First-principles data

With HSE06 hybrid DFT, we obtain for the (001) surface of NiSeS [P213] (8.5 Å film) (remark: doubtful: it includes the strain energy of another functional's geometry) a surface energy of -0.2 J/m^2.
Calculations on Al4In2N5As [P1] with WC (remark: doubtful: it includes the strain energy of another functional's geometry) yield an enthalpy of mixing ΔH_mix from the P31m end members In6N5As and Al6N5As of 21.27 meV per atom.
With DFT (PBEsol), we obtain for neutral Cu_Nb in NbCu2 [P63/mmc] (36-atom cell) a density of states within about 0.4 eV of the Fermi energy of 1.005 states/eV per atom.
Calculations on Al4ZrSiO10 [Amm2] with MACE-MPA-0 (machine-learned potential) yield a highest Gamma-point phonon wavenumber of the calculated cell of 902.3 cm⁻¹.
With optB86b-vdW, we obtain for the (0 1 0) face of VW2GeSi5 [Fmm2] (20.4 Å film) a calculated band-gap energy of 0.0 eV.
With PET-OMat-S (machine-learned potential), we obtain for ScFeAl2 [P4/mmm] (remark: doubtful: it relaxed to a cell whose proportions differ from the given one's by over 8%) a bulk modulus K of 102 GPa.
With r2SCAN meta-GGA, we obtain for Au4In3Sb [Pmm2] a density of states within about 0.4 eV of the Fermi energy of 0.334 states/eV per atom.
With HSE06 hybrid DFT, we obtain for a two-dimensional (2D) nanosheet of NbS2H a valence band maximum below the vacuum level of 7.2 eV.
With PET-OMat-S (machine-learned potential), we obtain for the (1 0 0) face of Y2Ag2Sn [P4/mbm] (15.2 Å film) a surface energy of 0.8 J/m^2.
With DFT (PBEsol), we obtain for Au3Cu4 [Fmmm] a volume per atom of 14 Å³ per atom.
Calculations on the (1 1 0) face of rock-salt CeO (12.2 Å film) with r2SCAN meta-GGA yield a density of states within about 0.2 eV of the Fermi energy of 1.357 states/eV per atom.
With HSE06 hybrid DFT, we obtain for the (11-20) surface of BaCuSb [P63/mmc] (4.5 Å film) an EA of 2.1 eV.
Calculations on the (010) surface of CoPdAu2Sn4 [C2/m] (6.2 Å film) with r2SCAN meta-GGA yield a work function Φ of 4.4 eV.
Calculations on Ti2Nb4Mo8AlAg [C2/m] with PET-OMat-S (machine-learned potential) yield a shear sound speed (polycrystalline) of 2.230 km s⁻¹ and a Debye temperature from elastic constants of 295.5 K.
Calculations on the (100) surface of Ga5As4Sb [I-4] (9.1 Å film) with r2SCAN meta-GGA yield a surface energy of 1.0 J/m^2.
With HSE06 hybrid DFT, we obtain for Ta_Sr in SrGeO3 [Pm-3m] (1 in 8) (remark: doubtful: the cell isn't fully relaxed) a calculated maximum gap around the Fermi energy of 1.369 eV and a calculated energy gap between occupied and unoccupied states of 0.000 eV. As measured, undoped SrGeO3 (cubic perovskite, Pm-3m) has a band gap of 2.7 eV.